rutile PbO$_2$ / DFT (r2SCAN) / volume 14.1 Å3/atom; vs experiment: volume 13.87 Å³/atom (diffraction)
Ba$_2$S$_3$ (barium sulfide) (space group I4$_1$md) / r²SCAN+rVV10 / volume 28.5 Å3/atom
elpasolite Cs2NaBiF6 (space group Fm-3m) / DFT (r2SCAN) / volume 19.2 Å3/atom; vs experiment: volume 19.40 Å³/atom (diffraction)
BiCuO$_2$ (bismuth copper oxide) (space group P2$_1$/m) / r²SCAN+rVV10 / volume 15.7 Å3/atom
Bi$_2$OS$_2$ (space group Cmc2$_1$) / DFT (r2SCAN) / volume 22.7 Å3/atom
Li$_8$SiO$_6$ (space group P6$_3$cm) / DFT (r2SCAN) / volume 8.9 Å3/atom; vs experiment: volume 9.03 Å³/atom (diffraction)
NbSbO$_4$ (space group Pna2$_1$) / DFT (r2SCAN) / volume 13.6 Å3/atom; vs experiment: volume 13.47 Å³/atom (diffraction)
Sr2GeTe2S2 (space group P21/m) / r²SCAN+rVV10 / volume 28.7 Å3/atom
Nb$_6$Ba$_3$Si$_4$O$_{26}$ (space group P$\bar{6}$2m) / DFT (r2SCAN) / volume 14.0 Å3/atom; vs experiment: volume 14.19 Å³/atom (diffraction)
La2Sb (space group I4/mmm) / r²SCAN+rVV10 / volume 32.5 Å3/atom; vs experiment: volume 32.32 Å³/atom (diffraction)
GeTe$_2$F$_{12}$ (space group Pnnm) / r²SCAN+rVV10 / volume 15.4 Å3/atom
ZrPdAs (zirconium palladium arsenide) (space group P$\bar{6}$2m) / DFT (r2SCAN) / volume 17.3 Å3/atom; vs experiment: ZrPdAs (Pmmn): volume 16.72 Å³/atom (diffraction)
Gd$_2$SCl$_4$ (space group C2/c) / DFT (r2SCAN) / volume 23.9 Å3/atom
spinel Mn$_2$CdO$_4$ / r²SCAN+U / volume 12.0 Å3/atom
Ba2Cu2HfS5 (space group C2/m) / DFT (r2SCAN) / volume 22.2 Å3/atom
InCl (indium chloride) (space group Cmcm) / r²SCAN+rVV10 / volume 28.1 Å3/atom; vs experiment: InCl (P213): volume 29.56 Å³/atom (diffraction)